Sb4O7 (space group P-1) (on the lattice of Bi4O7) was studied in DD-r2SCANH, where its calculated min. direct gap equals 4.212 eV.
Within r2SCANh, InScN2 (space group R3m) is found to have a calculated min. direct gap of 2.283 eV.
Within evGW@r2SCAN, SnRhZrLi (space group F-43m) (-2.25% biaxial strain in the (001) plane) is found to have a calculated min. direct gap of 2.056 eV.
SnZrSSe3 (space group P3m1) was studied in r2SCAN+D3(BJ)-ATM, where its calculated min. direct gap equals 1.300 eV.
ScY2N3 (space group Immm) was studied in r2SCANh, where its calculated min. direct gap equals 1.470 eV.
Within DFT-PBEsol, Li2SiSe3 (space group Cc) (on the lattice of Li2SiS3) is found to have a calculated min. direct gap of 2.183 eV.
NiSrO3 (space group P63mc) was studied in DFT-r2SCAN, where its calculated min. direct gap equals 1.917 eV.
Within MS0, PbZr2GeS6Se2 (space group Cm) (at 3 GPa) is found to have a calculated min. direct gap of 0.827 eV.
In experiments on HgS (red HgS, P3121), the band gap is 2.1 eV. Within CAM-B3LYP, wurtzite HgS is found to have a calculated min. direct gap of 2.917 eV.
Within DFT (LDA), Mo2ZrO8 (space group C2/c) (-2.4% uniaxial strain along [010]) is found to have a calculated min. direct gap of 2.948 eV.
Within rev-vdW-DF2, BaMg3O4 (space group Cmmm) is found to have a calculated min. direct gap of 2.366 eV.
GaBr2 (space group C2/m) was studied in GLLB-SC, where its calculated min. direct gap equals 4.114 eV.
Within DFT-r2SCAN, AlGa5InAs7 (space group R3m) is found to have a calculated min. direct gap of 0.641 eV.
Within DFT-r2SCAN, RbLiBr2 (space group Immm) (at 4.5 GPa) is found to have a calculated min. direct gap of 5.129 eV.
Pt3S2Se4 (space group P3m1) (on the lattice of Sn3S2Se4) was studied in DFT (LDA), where its calculated min. direct gap equals 0.584 eV.
Within PBE0, AuKSe2O8 (space group P-1) is found to have a calculated min. direct gap of 4.714 eV.
Within BLYP, AlGaInN3 (space group P3m1) (-1% biaxial strain in the (11-20) plane) is found to have a calculated min. direct gap of 0.957 eV.
SnRhMnTi (space group F-43m) (on the lattice of TiMnRhGe) was studied in DFT-r2SCAN, where its calculated min. direct gap equals 0.415 eV.
Within DFT-HSE06, Sr3SSe2 (space group P-3m1) (-0.5% uniaxial strain along [1-100]) is found to have a calculated min. direct gap of 3.706 eV, a strain energy E_s of 0.158 meV/atom and an applied uniaxial stress (σ > 0 for tension) of -0.341 GPa.
Experimentally, Mg2Si (Fm-3m) at ambient pressure has a smallest direct gap of 2.17 eV (roughly, at 77 K, by reflectivity). Mg2Si (space group Fm-3m) (at 3 GPa) was studied in HSE12s, where its calculated min. direct gap equals 2.690 eV.
Within r2SCANh, Sn2Ca4TeSe5 (space group C2/m) is found to have a calculated min. direct gap of 1.906 eV.
HgMg3S4 (space group P-43m) was studied in DFT-HSE06, where its calculated min. direct gap equals 2.880 eV.
Within SCAN, B3P2Sb (space group P3m1) is found to have a calculated min. direct gap of 1.821 eV.
orthorhombic ZnAs (at 16 GPa) was studied in PBEsol+D3(BJ) (remark: doubtful), where its calculated min. direct gap equals 1.064 eV.